First-principles data

crystal  symmetry  system  method  remark  result  experimental value
Li3Cd  Fm-3m  +1.5% uniaxial strain along [111]  LDA  doubtful: the k-mesh, or the interpolation on it, may be too coarse  density of states within about 0.2 eV of the Fermi level 0.449 states/eV per atom; mean Fermi velocity 7.704 10⁵ m/s  -
Ga  I-43d, no. 220  -  PET-OMat-S (machine-learned potential)  -  volume 19.0 Å³ per atom  Ga (Cmcm): volume = 18.68 Å³/atom (257 K, diffraction)
TiSi2O6  C222, no. 21  -0.75% biaxial strain in the (001) plane  rigid-ion Morse (force field)  -  energy relative to the unstrained cell 0.648 meV/atom; mean in-plane stress, positive in tension -0.894 GPa  -
Mn3SbBi  R-3m, no. 166  -  PBE  -  largest spin moment on one atom 3.100 μB  -
FeReVO6  P4_2nm, no. 102  -  PBE+U  -  formation energy -2.08 eV per atom  -
CaCdMg10  P6/mmm, no. 191  -  PBE  -  volume 26.2 Å³ per atom  -
IrCo2  P3m1  -0.5% uniaxial strain along [1-100]  PBE  -  density of states within about 0.4 eV of the Fermi level 1.156 states/eV per atom; largest spin moment on one atom 1.716 μB; energy relative to the unstrained cell 0.368 meV/atom; uniaxial stress, positive in tension -1.851 GPa  -
2H-AgNiO2  P6_3/mmc, no. 194  -  PW91  -  density of states within about 0.2 eV of the Fermi level 0.524 states/eV per atom; spin polarisation near the Fermi level 75.13 %; largest spin moment on one atom 0.734 μB  AgNiO2 (2H delafossite, charge-ordered tripled cell, P6322): ordered moment = 1.552 μB (for Ni, 4 K, neutron powder diffraction)
Ti2CN  R-3m, no. 166  +1% biaxial strain in the (0001) plane  GFN1-xTB (tight binding)  -  energy relative to the unstrained cell 2.909 meV/atom; mean in-plane stress, positive in tension 4.400 GPa  -
B32 NaIn  -  -  MS2  doubtful: it includes the strain energy of another functional's geometry  energy relative to the C2/m structure -89.51 meV/atom  -
HfZr2N3  Cm, no. 8  +2.4% uniaxial strain along [001]  r2SCAN  -  longest distance from N to its first shell of neighbours 2.365 Å; mean transverse strain -0.638 %  -
TiTaNb2N4  P3m1, no. 156  -  PET-MAD-S 1.6 (machine-learned potential)  -  lowest optical phonon at the zone centre (negative if imaginary) 104.5 cm⁻¹  -